{"formula": "SrAuAs", "sg": "P-6m2, hexagonal", "case": "+1.2% biaxial strain in the (0001) plane", "xc": "HSE06", "calculated energy band gap [eV]": 0.0}
{"formula": "Ta5Mn3", "sg": "P4/mmm, tetragonal", "case": "+0.75% uniaxial strain along [001]", "xc": "TM", "density of states within about 0.2 eV of the Fermi energy [states/eV per atom]": 0.339}
{"formula": "HZn2PSe5", "sg": "P-1, triclinic", "xc": "PBEsol+D3", "remark": "doubtful: it includes the strain energy of another functional's geometry", "ΔE_f [eV/atom]": -0.2}
{"formula": "Sn4PbAs2", "sg": "P1, triclinic", "xc": "PET-OMat-S (machine-learned potential)", "lowest optical-branch frequency at the BZ center (negative for an imaginary mode) [1/cm]": 10.61}
{"formula": "NaCdPS4", "sg": "I-4, tetragonal", "xc": "PBEsol", "orientationally averaged effective hole mass (harmonic average) [m_e]": 1.575}
{"formula": "Sc2Rh4ZnGe", "sg": "R-3m, rhombohedral", "xc": "PBEsol", "ΔE_f [eV/atom]": -0.9}
{"formula": "TaWCo4", "sg": "P-3m1, trigonal", "xc": "HSE06", "calculated energy band gap [eV]": 0.0}
{"formula": "C14H8S2", "sg": "P2_1/c, monoclinic", "xc": "r2SCAN+D3(BJ)", "mass density [g/cm^3]": 1.542, "mean distance to the closest neighbouring atom [Å]": 1.214, "a [Å]": 11.72, "cell parameter along the b axis [Å]": 5.845, "conventional unit-cell parameter β [°]": 106.4, "mean bond length between the S site and its 2 nearest neighbours [Å]": 1.735, "lab value": "a = 11.801, b = 5.862, c = 7.933 Å (single crystal, 100 K, single-crystal X-ray diffraction, on the paper's own axes)"}
{"formula": "gadolinium dicarbide (GdC2)", "sg": "C2/m, monoclinic", "xc": "PBEsol", "average volume per atom [Å3/atom]": 13}
{"formula": "C14H18Br2N2Pd", "sg": "P-1, triclinic", "case": "at 2 GPa", "xc": "r2SCAN+D3(BJ)", "average volume per atom [Å3/atom]": 9, "lab value": "C14H18Br2N2Pd (P-1) at ambient pressure: volume = 10.39 Å³/atom (100 K, diffraction)"}
{"formula": "LiCa2AgP2", "sg": "P-6m2", "xc": "SevenNet-0 (machine-learned potential)", "incompressibility [GPa]": 59}
{"formula": "HgZn3S3Te", "sg": "R3m", "case": "-1.6% biaxial strain in the (0001) plane", "xc": "Stillinger-Weber (force field)", "elastic strain energy [meV atom⁻¹]": 2.973, "average in-plane stress (tensile positive) [GPa]": -0.955}
{"formula": "Y3Co3Ge", "sg": "Cmcm", "xc": "PBEsol", "Debye temperature (elastic) [K]": 274.8}
{"formula": "Pb2CdSn2S5", "sg": "R-3m, rhombohedral", "case": "+0.5% biaxial strain in the (0001) plane", "xc": "WC", "calculated E_g^dir [eV]": 0.260}
{"formula": "Ti4MoCN2", "sg": "P-6m2, hexagonal", "xc": "AM05", "calculated energy band gap [eV]": 0.0}
{"formula": "Sc4Fe", "sg": "I4/m, tetragonal", "xc": "r2SCAN", "ΔE_f [eV/atom]": 0.0}
{"formula": "K2CuAgHf2S6", "sg": "Amm2, orthorhombic", "xc": "HSE06", "calculated E_g^dir [eV]": 1.777, "50th-percentile optical transition energy [eV]": 6.263}
{"formula": "K2NaTa3O9", "sg": "P-3m1, trigonal", "xc": "DD-PBE0", "calculated energy band gap [eV]": 3.7}
{"formula": "RuRh2Ga3", "sg": "P4/mmm, tetragonal", "xc": "MACE-MPA-0 (machine-learned potential)", "incompressibility [GPa]": 190}
{"formula": "NiAs-type scandium monotelluride", "xc": "HSE12s", "density of states within about 0.2 eV of the Fermi energy [states/eV per atom]": 0.501}
{"formula": "TaNiB", "sg": "Cmcm, orthorhombic", "case": "at 8 GPa", "xc": "HSE06", "calculated energy band gap [eV]": 0.0}
{"formula": "Sr4PBiSe", "sg": "I4mm", "xc": "HSE06", "calculated energy band gap [eV]": 0.8}
{"formula": "Fe7Co", "sg": "Pmmm", "xc": "PBEsol+DMFT", "largest long-lived d-shell local moment in the paramagnetic state [Bohr magnetons]": 1.937, "maximum instantaneous local moment of a d shell [Bohr magnetons]": 2.414}
{"formula": "Al2Ga2SnO8", "sg": "C2/m, monoclinic", "xc": "MACE-MPA-0 (machine-learned potential)", "incompressibility [GPa]": 153}